Computed values

crystal  symmetry  system  measured  functional  remark  result
AlLuH6  R-3m  at 4 GPa  -  optPBE-vdW  -  volume per atom 7.8 Å³ per atom
MgSiB4  P6/mmm  on the lattice of MgAlB4  -  r²SCAN  -  ⟨dNN⟩ 1.973 Å; ⟨d⟩ from the Si site to its 12 NNs 2.372 Å
Lu2MgS3  P-3m1  -  -  PBEsol+U  -  calculated band gap 0.00 eV
Ba3GeO  Pm-3m  -  -  HSE06  -  aggregate compressional wave velocity VP 3.833 km/s; transverse acoustic velocity vT in polycrystalline form 2.295 km/s; θD from elastic constants 240.7 K
wurtzite AlN  P63mc  -  band gap = 6.2 eV (wurtzite, 298 K)  LDA  -  calculated minimum direct band gap 4.293 eV
SiSn  P63mc  -  -  B3LYP  -  calculated band gap 1.34 eV
alpha-MoNiO4  C2/m  +1.6% biaxial strain in the (100) plane  -  PBEsol  doubtful  direction-averaged hole mass mh (harmonic mean) 3.461 m0
RuCr3Mo2Mn2  Pmmm  -  -  PBEsol  doubtful  unit-cell parameter a 2.979 Å; unit-cell parameter b 4.122 Å; c lattice constant 8.277 Å; ρ 9.130 g/cm^3; ⟨dNN⟩ 2.516 Å; shortest Mn–neighbor distance in the first coordination shell 2.528 Å
Ni4Rh  I4/mmm  +1% biaxial strain in the (001) plane  -  PBEsol  doubtful: differences from other cells or methods may come from unequal k-meshes, smearings or other settings  MAE per atom (> 0 for easy axis) 0.009 meV/atom; magnetocrystalline anisotropy energy density (positive for an easy axis) 0.129 MJ/m³
PbSn3Co2  Pn-3m  -  -  PBEsol  -  ΔEf 0.00 eV per atom
RuS2  Pnnm  -  -  PBEsol  doubtful  direction-averaged hole mass mh (harmonic mean) 0.698 m0
Sc2MoS  R-3m  -  -  WC  -  electronic density of states near the Fermi level (within about 0.2 eV) 1.258 states/eV per atom; average vF 2.046 10⁵ m/s; near-EF spin polarization -6.50 %; highest spin magnetic moment among all atomic sites 0.386 μ_B
Y2TeS  R3m  -  -  LDA  -  aggregate compressional wave velocity VP 5.205 km/s; transverse acoustic velocity vT in polycrystalline form 2.998 km/s; θD from elastic constants 346.9 K
Ta2ScNaO6  Fm-3m  -  -  MACE-MPA-0 (machine-learned potential)  without LO-TO splitting  maximum zone-center phonon frequency (no LO-TO splitting) 886 cm-1
Rh5Cr  P4/mmm  -2.4% uniaxial strain along [100]  -  MS-B86bl  -  electronic density of states near the Fermi level (within about 0.2 eV) 1.043 states/eV per atom; strain-induced change in total energy 12.81 meV/atom; σ_uniaxial (tensile > 0) -12.81 GPa
ScGeBiTe4  -  sheet  -  GW (G0W0 from PBEsol)  -  calculated minimum direct band gap 1.425 eV
ZnHg2SeTe2  P3m1  -  -  r²SCANh  -  calculated minimum direct band gap 0.161 eV
Mo3WS6Se2  Imm2  at 1 GPa  -  GFN1-xTB (tight binding)  doubtful: it relaxed to a cell whose proportions differ from the given one's by over 8%  direction-averaged hole mass mh (harmonic mean) 1.117 m0
Au2PdMg4  R-3m  -  -  r²SCAN+SOC  -  electronic density of states near the Fermi level (within about 0.2 eV) 0.312 states/eV per atom
AuAcTeO6  P312  on the lattice of AcCuTeO6  -  N12-SX  doubtful: a missing or small moment may come from starting with too little spin, or none  calculated band gap 0.00 eV
GaCoMn4  C2/m  -  -  PET-OMat-S (machine-learned potential)  -  volume per atom 11.8 Å³ per atom
ferroelectric LiTaO3  R3c  -  formation enthalpy = -1416 kJ/mol (rhombohedral, powder, 298 K, oxide melt solution calorimetry with thermochemical cycle)  PBEsol  -  ΔEf -2.79 eV per atom
TiZr2S4Se2  P3m1  -  -  TASK  -  calculated band gap 0.43 eV
Zn2BaSi  Cmcm  -  -  PBEsol  -  electronic density of states near the Fermi level (within about 0.2 eV) 0.325 states/eV per atom; shear modulus (VRH average) 29.28 GPa; E_VRH 73.80 GPa; relative energy vs. the R3m polymorph -38.99 meV/atom; Hill-averaged Poisson ratio 0.260; aggregate compressional wave velocity VP 4.023 km/s